triclinic CuWO4 (P-1) by DFT (r2SCAN) => calculated least direct gap 1.29 eV
Cs2SO4 (P63mc) by r2SCAN+rVV10 => formation energy -2.07 eV/atom [observed: Cs2SO4 (orthorhombic, Pnma): formation enthalpy = -1444.3 kJ/mol (298 K)]
BaAgO₂(NO₃) (C222₁) by r2SCAN+rVV10 => magnetic moment 0.00 μB/atom
YbLu₂Te₄ (C2/m) by r2SCAN+rVV10 => formation energy -1.62 eV/atom
Sr₄Hg₃O₇ (R3̄m) by DFT (r2SCAN) => calculated band gap 2.68 eV
YOCl (yttrium oxychloride) (R3̄m) by r2SCAN+D4 => density 4.00 g/cm³, energy above competing phases -106 meV/atom
BeGaAsTe (P1) by GLLB-SC => calculated excess of the least direct gap over the band gap in GLLB-SC 0.04 eV
EuBe₂As₂ (P3̄m1) by DFT (r2SCAN) => shear modulus 49.1 GPa, Young's modulus 120 GPa
Rb₂Cu₅S₆ (P4̄m2) by DFT (r2SCAN) => formation energy -0.54 eV/atom
LiZrRhPb (F-43m) by r2SCAN with spin-orbit coupling => overall share of the conduction edge's spins on one axis in r2SCAN 33 %, valley splitting of the valence edge in r2SCAN 0.000 meV
SrCaSi (Pnma) by diffusion Monte Carlo on cohesion (with LDA's fixed nodes, against r2SCAN) => correction by diffusion Monte Carlo to the cohesive energy -0.20 eV per atom
CsAuHg (Cmcm) by DFT (r2SCAN) => volume 37.6 Å³/atom
LiTa₂O₅(OH) (P1) by r2SCAN+rVV10 => density 7.36 g/cm³, energy above competing phases 18 meV/atom, cohesive energy 6.51 eV/atom
GdFe2Co4Si2 (P4/mmm) by DFT (r2SCAN) => magnetic moment 0.47 μB/atom
ErV₂Ga₄ (I4/mmm) by DFT (PBE) => formation energy -0.40 eV/atom
RbAuBr3Cl (P-1) by r2SCAN+rVV10 => volume 31.2 Å³/atom
NbTe₂ (niobium ditelluride) (P3̄m1) by r2SCAN+D4 => formation energy -0.52 eV/atom
ZnOs₂O₆ (P4₂/mnm), spin polarisation off by DFT (r2SCAN) => volume 10.7 Å³/atom
KBa2Ta3O10 (I4mm) by hybrid DFT (HSE06) => calculated band gap 3.39 eV [observed: KBa2Ta3O10 (phase not stated): band gap = 3.5 eV (powder)]
VIrSi (Pnma) by DFT (r2SCAN) => density 10.69 g/cm³, cohesive energy 6.29 eV/atom, states at Fermi level 0.066 per eV per atom
Tl₃SbS₃ (R3m) by DFT (PBE) => formation energy -0.30 eV/atom
SeO2 (P21/m) by r2SCAN+rVV10 => volume 15.1 Å³/atom [observed: SeO2 (P42/mbc): volume = 14.58 Å³/atom (139 K, diffraction)]
Sc₃SnB (Pm3̄m) by DFT (PBE) => formation energy -0.61 eV/atom
Mg2SiO4 (Fddd) by DFT (r2SCAN) => density 3.21 g/cm³, energy above competing phases 96 meV/atom, cohesive energy 5.76 eV/atom [observed: Mg2SiO4 (forsterite, Pnma): density = 3.22 g/cm³ (specific gravity)]